Crystal & Symmetry & Theory & Result & expt. \\
\hline
NaTl-type LiZn & - & DFT-LDA & cell volume per atom 13 Å3/atom & volume = 15.14 Å³/atom (diffraction) \\
B2 MgAg & Pm-3m & LAK & ΔHf -0.1 eV per atom & formation enthalpy = -37 kJ/mol \\